Computed values

| Compound | Symmetry | System | Method | Result | experimental value |
|---|---|---|---|---|---|
| Li₂SiTe₃ | P31m, trigonal | - | DFT-HSE06 | calculated minimum direct band gap 0.694 eV | - |
| C₄H₅PO₄S | P1̄, triclinic | - | r2SCAN+rVV10 | calculated minimum direct band gap 3.058 eV | - |
| CO₂ | P4₂/mnm, tetragonal | 2 GPa | revTPSS | calculated minimum direct band gap 7.572 eV | - |
| BaSrZr₂O₆ | Imm2, orthorhombic | uniaxially strained by +2% along [100], zero transverse strain | rSCAN | calculated minimum direct band gap 3.977 eV | - |
| KLaIn₂Cl₆ | R3, rhombohedral | - | DFT-HSE06 | calculated minimum direct band gap 4.733 eV; direction-averaged hole mass mh (harmonic mean) 2.711 m_e | - |
| CuNbO₃ | R3̄, rhombohedral | - | DFT-HSE06 | calculated minimum direct band gap 2.378 eV | CuNbO3 (C2/m): smallest direct gap 2.09 eV (powder, diffuse reflectance) |
| HIrS2 | Pmn21 | - | r2SCAN+D3(BJ) | calculated minimum direct band gap 0.890 eV | - |
| Cs₂SrSnGeS₄ | Cm, monoclinic | - | GW (G₀W₀@r2SCAN) | calculated minimum direct band gap 2.204 eV | - |
| Pb5SnZnSe7 | R3m | - | DFT-HSE06 | calculated minimum direct band gap 0.885 eV | - |
| α-AgGaO₂ | R3̄m, rhombohedral | - | SCAN0 | calculated minimum direct band gap 4.649 eV | AgGaO2 (Pna21): band gap 2.19 eV (powder) |
| antifluorite Mg₂C | - | uniaxial strain ε = -2% along [111] | DFT-HSE06 | calculated minimum direct band gap 2.358 eV; ΔE vs. the undeformed cell 2.741 meV/atom; uniaxial stress (tension positive) -3.418 GPa | - |
| C₄N₄O₄Si | P2₁/c, monoclinic | - | mTASK | calculated minimum direct band gap 7.602 eV | - |
| In2TeSe | - | sheet | DFT (LDA) | calculated minimum direct band gap 1.112 eV | - |
| S | Cmcm, orthorhombic | 6 GPa | vdW-DF2 | calculated minimum direct band gap 0.992 eV | - |
| C₃H₆CrN₂O₆ | P2₁/m, monoclinic | -2.25% equibiaxial strain in (001) | r2SCAN+rVV10 | calculated minimum direct band gap 1.579 eV | - |
| C₄H₆N₄O₃S₂ | P1̄, triclinic | -1% equibiaxial strain in (100) | HSE06+D3(BJ) | calculated minimum direct band gap 4.502 eV | - |
| Ti₄SnS₁₀ | C2/m, monoclinic | +1.2% equibiaxial strain in (001) | HSE06+D3 | calculated minimum direct band gap 1.040 eV; ΔE vs. the undeformed cell 1.212 meV/atom; average in-plane normal stress (+ tensile, − compressive) 1.005 GPa | - |
| SnGe₃Te₄ | R3̄m, rhombohedral | - | HSE12 | calculated minimum direct band gap 0.480 eV | - |
| scheelite-type PbWO₄ | - | uniaxially strained by +1% along [001], zero transverse strain | DFT-PBEsol | calculated minimum direct band gap 3.236 eV | unstrained PbWO4 (scheelite, I41/a): band gap 3.9 eV |
| SrCaPd2O6 | Amm2 | - | DFT-HSE06 | calculated minimum direct band gap 2.236 eV | - |
| Pt₅PdS₁₂ | C2/m, monoclinic | uniaxial strain ε = +1.6% along [100] | CAM-B3LYP | calculated minimum direct band gap 3.696 eV | - |
| CuCdAlSe₃ | Cm, monoclinic | - | MS2 | calculated minimum direct band gap 0.577 eV | - |
| SrTaAsO₆ | P312, trigonal | - | DFT-HSE06 | calculated minimum direct band gap 4.458 eV; direction-averaged hole mass mh (harmonic mean) 6.517 m_e | - |
| Ag2CdSiO4 | I-4 | - | HSE12s | calculated minimum direct band gap 2.506 eV | - |